{"compound": "trigonal ordered W0.25Mo0.75N", "space_group": "P-3m1, no. 164", "method": "DFT (LDA)", "electronic DOS in a window of about ±0.4 eV centered on the Fermi energy [states/eV per atom]": 0.387}
{"compound": "wurtzite HgSe", "space_group": "P63mc", "system": "(10-10) surface, 15.1 Å film", "method": "DFT-HSE06", "calculated E_g (direct) [eV]": 0.767, "experiment": "bulk HgSe (F-43m): band gap 0.0 eV (zero-gap material)"}
{"compound": "trigonal In3AlGa2P3As3", "space_group": "P31m, no. 157", "system": "(10-10) slab, thickness t = 6.2 Å", "method": "HSE06@PBE", "electron affinity [eV]": 4.2}
{"compound": "TiTaCo2Si2", "space_group": "Pmn21", "method": "rSCAN", "electronic DOS in a window of about ±0.4 eV centered on the Fermi energy [states/eV per atom]": 0.588}
{"compound": "Pr", "space_group": "P63/mmc", "method": "DFT-PBEsol", "cell volume per atom [Å³ per atom]": 23, "experiment": "Pr (Fm-3m): volume 34.37 Å³/atom (diffraction)"}
{"compound": "monoclinic HfMoO5", "space_group": "Cm, no. 8", "method": "PET-MAD-S 1.6 (machine-learned potential)", "cell volume per atom [Å³ per atom]": 14}
{"compound": "MgCdI4", "space_group": "C2/m", "method": "PET-OMat-S+D3(BJ) (machine-learned potential)", "remark": "without LO-TO splitting", "highest phonon wavenumber at q = 0 (without LO–TO splitting) [cm^-1]": 231}
{"compound": "monoclinic WMoS2Se2", "space_group": "Cm, no. 8", "method": "PBE+D3(BJ)", "mean layer spacing [angstrom]": 6.205}
{"compound": "tetragonal In4AsP2Sb", "space_group": "I-42m, no. 121", "method": "DFT-PBEsol", "remark": "doubtful", "arithmetic mean of the Voigt and Reuss shear moduli [GPa]": 25.77, "modulus of elasticity (Hill average) [GPa]": 67.09, "single-crystal elastic constant C11 [GPa]": 78.85, "single-crystal elastic constant C12 [GPa]": 46.05, "single-crystal elastic constant C13 [GPa]": 44.39, "single-crystal elastic constant C33 [GPa]": 80.20}
{"compound": "wurtzite MgTe", "space_group": "P63mc", "system": "(10-10) surface, 15.8 Å film", "method": "DFT-r2SCAN", "valence band maximum below the vacuum level [eV]": 6.1}
{"compound": "monoclinic HfSnS4", "space_group": "C2/m, no. 12", "method": "rev-vdW-DF2", "mean layer spacing [angstrom]": 5.875}
{"compound": "CdZn2S2Se", "space_group": "P3m1", "system": "Al substituting for Cd, 1 in 4", "method": "DFT-PBE", "remark": "doubtful: it includes the strain energy of another functional's geometry", "substitution energy [eV]": 0.1}